We ran DFT-PBE on chalcopyrite silver aluminum selenide [I4̄2d] and found that its volume is 25.5 Å³ per atom. Measurements on AgAlSe2 (I-42d) find a volume of 23.83 Å³/atom (diffraction).

When La2AlRuO6 [P4/mmm] is calculated with DFT (LDA), the density is 7.464 g/cm³, the mean distance to the nearest neighbour is 2.042 Å, the lattice constant a is 3.824 Å, the lattice constant c is 7.634 Å and the mean distance from the Al site to its 6 nearest neighbours is 1.884 Å.

When MnFeIn₄O₈ [F4̄3m] (ε_biax = -1% in the (001) plane) is calculated with DFT-PBEsol (remark: not the ground state), the magnetic moment is 0.65 μB per atom.

When cubic Pt₃Al (+3% strain applied along the [110] axis) is calculated with revPBE, the density of states within about 0.2 eV of the Fermi level is 0.663 states/eV per atom and the mean Fermi velocity is 3.844 10⁵ m/s.

We ran SevenNet-0 (machine-learned potential) on B2 HfRu and found that its volume is 17.1 Å³ per atom. Measurements on it find a volume of 16.77 Å³/atom (diffraction).

When CdMnSeTe [Cm] is calculated with DFT-PBEsol, the volume is 28.6 Å³ per atom.

When In₂GaAlS₆ [P6̄m2] is calculated with DFT-PBE (remark: doubtful: the gap is so narrow that the bands may be crossed or inverted), the theoretical smallest direct gap is 0.112 eV.

When delafossite AuAlO₂ [R3̄m] is calculated with SevenNet-0 (machine-learned potential), the elastic constant C44 is 26.19 GPa, the Poisson's ratio (Hill average) is 0.354, the longitudinal speed of sound in a polycrystal is 5.248 km/s, the transverse speed of sound in a polycrystal is 2.492 km/s and the elastic Debye temperature is 369.6 K.

We ran DFT (LDA) on alpha-manganese sulfide [Fm3̄m] (using the MnSe cell parameters) and found that its mean Fermi velocity is 5.271 10⁵ m/s, its spin polarisation near the Fermi level is -14.71 % and its largest spin moment on one atom is 3.901 μB. When unstrained MnS (α, Fm-3m) is measured, the ordered moment is 5 μB (for Mn, low temperature, neutron diffraction).

When Sn2GeSe3 [P-3m1] (-3% biaxial strain in the (10-10) plane) is calculated with PET-OMAD-S (machine-learned potential), the energy relative to the unstrained cell is 9.837 meV/atom and the mean in-plane stress, positive in tension is -2.079 GPa.

When chalcopyrite zinc germanium arsenide [I4̄2d] is calculated with PET-OMat-S (machine-learned potential), the volume is 23.6 Å³ per atom. Experimentally, it has a volume of 22.40 Å³/atom (diffraction).

When zinc-blende ZnTe (+3.6% (001) biaxial strain, out-of-plane dimension fixed) is calculated with DFT (LDA), the electron effective mass is 0.07 electron masses. As measured, unstrained ZnTe (F-43m) has an electron mass of 0.124 m_e.